compound; symmetry; case; method; remark; result; expt.
C12H14MnN4O14; P-1, triclinic; at 0.5 GPa; rVV10; -; largest spin moment on one atom 3.595 μB; -
Br5 I1 Mg2 Mn1; Cm, monoclinic; spins alternating (001) planes; HSE06; -; largest spin moment on one atom 4.555 μB; -
Rb2VBr5; I4mm; -2.4% uniaxial strain along [001]; HSEsol; -; largest spin moment on one atom 1.992 μB; -
Ca1 Fe1 O6 Te1; P312, trigonal; spins up-up-down; PBEsol+SOC; -; "largest spin moment on one atom 1.681 μB; largest orbital moment on one atom, in size 0.133 μB"; -
MnCoSn2; P6/mmm; spins up-up-down; PBEsol+SOC; -; "largest spin moment on one atom 2.167 μB; largest orbital moment on one atom, in size 0.025 μB"; -
Co1 Cu3; P4/nmm, tetragonal; -; HSE06; doubtful; largest spin moment on one atom 2.006 μB; -
Mg1 Mn4 Se2 Te3; I-4m2, tetragonal; spins ferromagnetic; PBEsol; -; largest spin moment on one atom 4.289 μB; -
Mg1 Ni1 O6 Sn2; R3, rhombohedral; -; r2SCAN+rVV10; -; largest spin moment on one atom 1.694 μB; -
Cu1 F6 Rb1 Sc1; P312, trigonal; on the lattice of RbCuAlF6; HSE06; -; largest spin moment on one atom 0.779 μB; -
B1 Mn6 Zr2; Fm-3m, cubic; spins up-up-down; r2SCAN; -; largest spin moment on one atom 2.841 μB; -
Cs2LiTiCl6; P-3m1; -; PBEsol; -; largest spin moment on one atom 0.826 μB; -
NaMnSi2O6 pyroxene; -; spins alternating (001) planes; r2SCAN; -; "largest spin moment on one atom 3.701 μB; energy relative to the ferromagnetic start 1.34 meV per Mn atom"; -
pyrolusite (manganese dioxide); -; +1.5% biaxial strain in the (001) plane, other dimensions held; r2SCAN; -; "largest spin moment on one atom 2.423 μB; energy relative to the unstrained cell 7.060 meV/atom; mean in-plane stress, positive in tension 7.918 GPa"; unstrained MnO2 (P42/mnm): ordered moment = 2.34 μB (for Mn)
BaCrPO6; P312; on the lattice of BaMoPO6; HSE06; -; largest spin moment on one atom 1.368 μB; -
Ir1 Lu4 O12 Sc2; P1, triclinic; -; PBEsol; -; largest spin moment on one atom 1.264 μB; -
cesium tetrachloromanganate(II) (Cs2MnCl4); I4/mmm, tetragonal; -; PBEsol+SOC; not the ground state; "largest spin moment on one atom 4.443 μB; largest orbital moment on one atom, in size 0.003 μB"; ordered moment = 4.9 μB (α (low-temperature, K2NiF4 type), for Mn, 4.2 K, neutron diffraction)